HSE run on Ta5Ru6Pt (Immm), (001) surface plane, film thickness 12.7 Å finished: calculated Eg = 0.00 eV
GGA-PBEsol run on NaAuPbTe2 (P-1), neutral vacancy on the Na sublattice (V_Na), 30-atom supercell, elemental reference states finished: ΔEf = 2.21 eV
HSE run on SrPdGa4 (Cmcm) finished: ΔHf = -0.54 eV per atom
HSE run on Ta2FeB2 (P4/mbm) finished: DOS near EF (about ±0.4 eV) = 0.230 states/eV per atom, spin polarisation of the electronic states near the Fermi level = -3.89 %, largest on-site spin moment = 2.630 μB
r²SCAN run on TaNi14Ga (P4/mmm), neutral vacancy on the Ni sublattice (V_Ni) (site 1 of 5), 32-atom supercell finished: DOS near EF (about ±0.4 eV) = 0.899 states/eV per atom, spin polarisation of the electronic states near the Fermi level = -64.16 %, net spin magnetic moment per cell = 12.5 μB, largest on-site spin moment = 0.987 μB
HSE run on ordered Ba0.5Sr0.5Al2 (F-43m), Ca at the Sr position (Ca_Sr), 1/4 substitution finished: DOS near EF (about ±0.4 eV) = 0.437 states/eV per atom
GGA-PBEsol run on Sr2PtAl (R3m), (11-20) surface, 8.7 Å film (remark: doubtful) finished: DOS near EF (about ±0.2 eV) = 0.728 states/eV per atom
HISS run on Mo2C (R-3m), (11-20) surface, 8.9 Å film finished: calculated Eg = 0.00 eV [lab value: bulk Mo2C (hexagonal, L'3 type, P63/mmc): band gap 0 eV (a metal, no gap)]
r²SCAN run on Cu2GaAlO4 (Pmma) finished: calculated largest energy gap near the Fermi level = 1.774 eV, calculated highest occupied to lowest unoccupied eigenvalue gap = 1.774 eV [lab value: CuAl0.5Ga0.5O2 (alloy, R-3m): band gap 2.84 eV (optical absorption)]
HSE run on Cd2ZnSSe2 (Cmc21), (110) surface plane, film thickness 6.2 Å finished: calculated Eg = 2.58 eV
mBEEF run on holmium dodecaboride (Fm-3m) finished: DOS near EF (about ±0.4 eV) = 0.267 states/eV per atom, spin polarisation of the electronic states near the Fermi level = -74.77 %, largest on-site spin moment = 3.767 μB
GGA-PBEsol run on Fe2RhAu, thin (100)-oriented layer, ~8 Å thick ({110} of the parent tetragonal lattice), outermost Au replaced by Ag finished: avg. NN distance rNN = 2.559 Å, separation of the outermost nuclei along the surface normal = 6.121 Å, distance from a substituted site to the nearest host atom in the film = 2.718 Å
optPBE-vdW run on YScCuS2Te2O14 (P1) finished: magnetization M = 0.05 μ_B/atom
GGA-PBEsol run on ZrTeS4, Sb at the S position (Sb_S) (next to 2 Te and 1 Zr) in a sheet, 1/48 substitution finished: net spin magnetic moment per cell = 1 μB, largest on-site spin moment = 0.192 μB
HSEsol run on La4GeSb (P21/m), (001) surface, 8.6 Å film finished: calculated Eg = 0.00 eV
GGA-PBEsol run on Ba2IrCuS6 (I4/m) finished: volume = 21.9 A^3/atom